Computed values

PBE run on Ga2SiTe (P3m1, #156) finished: atomic volume = 27 Å^3/atom
Stillinger-Weber (force field) run on ZnHg3Se2TeS (Pm, #6) finished: atomic volume = 27 Å^3/atom
r2SCAN+SOC run on GeScBiTe4 (I-4m2, #119) finished: atomic volume = 32 Å^3/atom
PBE run on ZB indium phosphide finished: atomic volume = 26 Å^3/atom [expt.: volume = 25.41 Å³/atom (diffraction)]